| crystal | symmetry | case | theory | remark | result | experiment |
|---|---|---|---|---|---|---|
| InSe | Pnnm | (010) surface, 16.7 Å film | SCAN | - | work function 4.6 eV | InSe (R3m): work function 4.5 eV ((001) face, XPS secondary-electron cutoff) |
| Li2HfVO4 | P4/mmm | Ag substituting for Li, 25% Ag | r2SCAN | - | density of states within about 0.4 eV of the Fermi level 0.160 states/eV per atom; spin polarisation near the Fermi level 62.88 %; net spin moment of the cell 4.932 μB; largest spin moment on one atom 2.229 μB | - |
| HfGeO4 | I-4m2 | (100) surface, 7.7 Å film | HSE06@PBE | - | electron affinity 3.5 eV | - |
| TaNb3V2C6 | C2/m | (100) surface, 9.2 Å film | vdW-DF-C09 | - | work function 4.1 eV | - |
| trigonal SrAl$_2$Si$_2$ | P$\bar{3}$m1 | neutral Sr on the Al site (Sr$_{Al}$), 45-atom cell | r2SCAN | - | density of states within about 0.4 eV of the Fermi level 0.141 states/eV per atom | - |
| zinc-blende ZnSe(110) surface | - | 6.0 Å film | PBEsol | - | electron affinity 3.7 eV | electron affinity 4.12 eV ((110) face, photoemission ionisation energy minus band gap) |
| orthorhombic CoAuGeSi(100) surface | Pmn2$_1$ | 3.6 Å film | PBE | doubtful: it includes the strain energy of another functional's geometry | surface energy 0.9 J/m² | - |
| rhombohedral InGa$_2$AlO$_6$ | R3 | neutral Ga-site vacancy (V$_{Ga}$) (site 2 of 2), 40-atom cell | PBE+D3(BJ) | - | net spin moment of the cell 2.999 μB; largest spin moment on one atom 0.334 μB | - |
| monoclinic NbTe$_2$(010) surface | C2/m | 3.6 Å film | PBE | - | work function 4.9 eV | - |
| chalcopyrite Ga$_2$PAs(110) surface | - | 17.7 Å film | PBE+D3 | - | ionization energy 5.1 eV | - |
| rhombohedral Bi$_3$As$_5$ | R3m | neutral H at an interstitial site (H$_{i}$), 32-atom cell, Bi-rich | vdW-DF-cx | doubtful: it includes the strain energy of another functional's geometry | formation energy 0.9 eV | - |
| Bi$_2$Sb$_2$S$_3$Te$_3$ | - | sheet | HSE06 | - | calculated band gap 1.0 eV | - |
| monoclinic TiAu$_4$ | C2/m | Ti-site Mn (Mn$_{Ti}$), 1 in 6 | PBEsol | doubtful: it includes the strain energy of another functional's geometry | substitution energy 1.1 eV | - |
| pyrargyrite (Ag$_3$SbS$_3$) | - | Sb-site Si (Si$_{Sb}$), 1 in 4 | PBE+D3 | doubtful: it includes the strain energy of another functional's geometry | substitution energy 0.3 eV | - |
| Zn6SSe5 | P3m1 | P substituting for S, 1 in 4 | PET-OMat-S (machine-learned potential) | - | substitution energy 1.5 eV | - |
| monoclinic In$_3$Ga$_3$P$_2$Sb$_4$ | P2 | In-site Sn (Sn$_{In}$) (next to 4 Sb), 1 in 6 | PBE | - | lattice constant a 6.259 Å; lattice constant b 6.284 Å; lattice constant c 9.714 Å; mean distance from the doped site to its 4 nearest neighbours 2.846 Å; change in volume per atom 0.848 % | - |
| rhombohedral KBiO$_3$ | R$\bar{3}$c | - | vdW-DF | - | volume 16 Å³ per atom | - |
| monoclinic InGa$_2$Al$_2$Sb$_5$ | Cm | Sb-site Se (Se$_{Sb}$) (next to 1 Al and 3 In), 1 in 15 | PBE | - | calculated gap between filled and empty levels 0.000 eV | - |
| delafossite LaCuO$_2$ | R$\bar{3}$m | O-site P (P$_{O}$), 1 in 16 | PBE+U | - | net spin moment of the cell 1 μB; largest spin moment on one atom 0.465 μB | - |
| orthorhombic Ce$_2$Al$_2$GeSi | Imm2 | - | PBE | doubtful | density of states within about 0.2 eV of the Fermi level 2.066 states/eV per atom | - |
| orthorhombic SrCa$_3$Zn$_2$N$_4$ | Amm2 | - | PBEsol | - | mean distance from Sr to its 5 nearest neighbours 2.557 Å | - |
| trigonal In$_2$SeS | P3m1 | In-site Al (Al$_{In}$) (site 3 of 4), 1 in 16 | PBE+D3(BJ) | - | calculated widest gap near the Fermi level 0.593 eV; calculated gap between filled and empty levels 0.593 eV | - |
| vacancy-ordered double perovskite Cs$_2$PtBr$_6$(110) surface | Fm$\bar{3}$m | 15.6 Å film | PBE | - | electron affinity 5.0 eV | - |
| tetragonal CuBiOTe | P4/nmm | neutral Te on the Bi site (Te$_{Bi}$), 32-atom cell | SCAN | - | density of states within about 0.4 eV of the Fermi level 0.177 states/eV per atom | - |